Computed values

Experimentally, Ga2O3 (C2/m) has an electron affinity of 4 eV. Calculations on the (0001) surface of α-Ga2O3 in R-3c (9.0 Å film) with PBEsol yield an electron affinity of 4.06 eV.
Calculations on a Ca2Ti2MnO8(110) slab in C2/m (t_film = 15.6 Å) with optB88-vdW yield an ionization energy of 5.46 eV.
Calculations on a MgPb(100) slab in Pmma (t_film = 13.3 Å) with LDA (remark: doubtful: it includes the strain energy of another functional's geometry) yield a γ_surf of 0.56 J/m^2.
Calculations on Si2GeO6 in C2 with LDA (remark: doubtful: it includes the strain energy of another functional's geometry) yield an E_mix (ref. SiO2 and GeO2, both P3221) of 10.74 meV per atom.
With PET-OMat-S (machine-learned potential), we obtain for ordered Ta0.75Nb0.25W in Pmmm an arithmetic mean of the Voigt and Reuss shear moduli of 70.12 GPa, a Young's modulus (Voigt–Reuss–Hill average) of 191.1 GPa, a highest Γ-point phonon frequency of the simulation cell of 229.2 cm⁻¹, an E_mix (ref. Ta3W5 and Ta3Nb5, both Pmmm) of -3.139 meV per atom, a VRH Poisson's ratio of 0.362 and a longitudinal wave velocity of the polycrystalline aggregate of 4.421 km s⁻¹.
When the (110) surface of InP (F-43m) is measured, the electron affinity is 4.38 eV (single crystal, (110) face, photoelectric threshold minus gap). With r²SCAN, we obtain for an InP(110) slab (t_film = 10.5 Å) an electron affinity of 4.04 eV.
With PBEsol, we obtain for rutile-type IrO2 a DOS near E_F (about ±0.2 eV) of 0.468 states/eV per atom.
Calculations on the (010) surface of BaSeS in Cc (7.4 Å film) with PBE yield an electron affinity of 2.73 eV.
Calculations on Al_Zn (site 4 of 5) in CdZn5S6 in R3m (20% Al-doped) with PBEsol yield a cell length a of 3.884 angstrom, a c-axis lattice parameter of 56.52 angstrom, a mean dopant–neighbour distance over the 4 closest atoms of 2.319 angstrom and a per-atom volume change ΔV/V_0 of 2.049 %.
With LDA, we obtain for B_Si (site 5 of 5) in ordered Sn0.25Ge0.125Si0.625 in R3m (substituted fraction x = 1/20) a substitution energy E_sub of 1.04 eV.
With rSCAN, we obtain for an isolated sheet of Ge2Sb2Se5 in P-3m1 (2 monolayers) a theoretical minimum direct band gap of 0.448 eV.
With PBE, we obtain for the (110) surface of Co in Fm-3m (12.2 Å film) (remark: doubtful) an avg. NN distance r_NN of 2.380 angstrom, a film thickness (nucleus to nucleus) of 10.76 angstrom and a shortest interatomic distance of 2.339 angstrom.
Calculations on As_C in CSi7 in Amm2 (substituted fraction x = 1/4) with PBE yield a DOS near E_F (about ±0.4 eV) of 0.102 states/eV per atom.
Calculations on a Si2CGe(110) slab in I-42d (t_film = 8.8 Å) with rev-vdW-DF2 yield an electron affinity of 4.90 eV.
Calculations on an ordered Mg0.5Zn0.5O(010) slab in Pmc21 (t_film = 5.6 Å) with r²SCAN yield an ionization energy of 5.40 eV.
With PBEsol, we obtain for an InGaAlP3(010) slab in Imm2 (t_film = 9.9 Å) an avg. NN distance r_NN of 2.381 angstrom, a film thickness (nucleus to nucleus) of 8.489 angstrom and a shortest interatomic distance of 2.324 angstrom.
With PBE, we obtain for an ordered Hf0.5Zr0.5(11-20) slab in P-6m2 (t_film = 6.4 Å) a γ_surf of 1.76 J/m^2.
Calculations on TaW3C4 in Pm-3m with PBEsol yield a D_calc of 15.56 g/cc, an avg. NN distance r_NN of 2.183 angstrom, a cell length a of 4.367 angstrom, an avg. distance from Ta to its 6 NNs of 2.183 angstrom and an avg. distance from W to its 6 NNs of 2.183 angstrom.
Measurements on Sb2Se3 (orthorhombic, Pbnm setting, Pnma) find an ionisation energy of 5.13 eV ((100) face, XPS valence band edge and secondary electron cut-off). With HSE06@PBE, we obtain for a sheet of Sb2Se3 in Pnma (2 layers) an ionization energy of 5.23 eV.
Calculations on ordered In0.25Ga0.75Sb in P-43m with PBE yield a volume per atom of 32.1 Å³ per atom.
Calculations on a (10-10)-oriented film of PdTe2 (≈11 Å thick, Te → Se substitution at the outermost Te sites) with PBE yield a work function φ of 5.21 eV.
With vdW-DF-C09, we obtain for a neutral Ge vacancy (site 2 of 2) in Sn3CGe2 in P3m1 (24-atom cell) a DOS near E_F (about ±0.4 eV) of 0.311 states/eV per atom.
Calculations on a Co2AgCu(110) slab in P4mm (t_film = 3.8 Å) with PBE yield a work function φ of 4.68 eV.
Calculations on an AgBiOTe(100) slab in P4/nmm (t_film = 6.1 Å) with PBE (remark: doubtful: it includes the strain energy of another functional's geometry) yield a γ_surf of 0.48 J/m^2.
With LDA, we obtain for In_Al^0 (site 2 of 2) in ScInAl2O6 in R3 (vs. pure elements, 40 atoms/cell) (remark: doubtful: it includes the strain energy of another functional's geometry) a defect formation energy of 4.53 eV.
With PBE, we obtain for YScAl2O6 in R3 a theoretical electronic band gap of 4.55 eV.
With PBEsol, we obtain for Ga2ScInO6 in P1 a hole effective mass (harmonic mean over directions) of 4.091 m_e, an arithmetic mean of the Voigt and Reuss shear moduli of 38.56 GPa, a Young's modulus (Voigt–Reuss–Hill average) of 105.5 GPa and a highest Γ-point phonon frequency of the simulation cell of 716.2 cm⁻¹.
Calculations on Cl_Br in a sheet of Y2C2IBr (substituted fraction x = 1/4) with vdW-DF2 yield a substitution energy E_sub of -0.47 eV.
With PBE+D3(BJ), we obtain for ordered In0.5Ga0.5Se in P-3m1 (ε_biaxial = -1.2%, strain plane (0001)) a cell length a of 3.847 angstrom and a c-axis lattice parameter of 16.58 angstrom.
With PBEsol, we obtain for a NiCuAl3(11-20) slab in P-3m1 (t_film = 4.1 Å) a γ_surf of 1.57 J/m^2.
With PBEsol, we obtain for ordered Sc0.75Al0.25N in Pmmm (biaxially strained by +0.75% in the (100) plane ({110} in cubic notation)) a cell length a of 3.083 angstrom, a unit-cell edge length b of 4.450 angstrom and a c-axis lattice parameter of 6.210 angstrom.
With PBEsol, we obtain for a CdTe(110) slab (t_film = 9.2 Å) a γ_surf of 0.27 J/m^2.